Computed values

## ZnTi2Mo [P4/mmm]
PET-OMat-S (machine-learned potential) results
remark: without LO-TO splitting
highest Γ-point phonon frequency: 270 1/cm

## Nb2FePtSn2 [I-42d]
HSE06 results
min. optical phonon freq. at Γ (imag. as negative): 96.57 1/cm

## ScIn2Al [P4/mmm], fixed YIn2Al cell
PBEsol results
remark: without LO-TO splitting
highest Γ-point phonon frequency: 204 1/cm

## Al3SbAs2 [I-4m2]
GW (G0W0@HSE06) results
calculated band gap E_g: 2.1 eV

## CaAu2Ge2 [I4/mmm]
r2SCAN results
unit cell dimension a: 4.447 Å
lattice constant c: 10.34 Å
volumetric mass density: 9.408 g/cm^3
average nearest-neighbour interatomic distance: 2.694 Å
observed: a = 4.43, c = 10.23 Å (diffraction), density 9.58 g/cm³ (ThCr2Si2 type, X-ray density, X-ray diffraction)

## Cr2W [Fmmm]
r2SCAN results
mean atomic volume: 13 Å³ per atom

## cubic calcium metasilicate perovskite, uniaxial ε_[001] = +2%, ε_⊥ = 0
LDA results
static dielectric constant: 23
observed: unstrained CaSiO3 (wollastonite, P-1): static permittivity 6.6 (ceramic, at 1 MHz)

## 3R-niobium diselenide [R3m]
vdW-DF3-opt2 results
mean atomic volume: 22 Å³ per atom
observed: volume 21.62 Å³/atom (diffraction)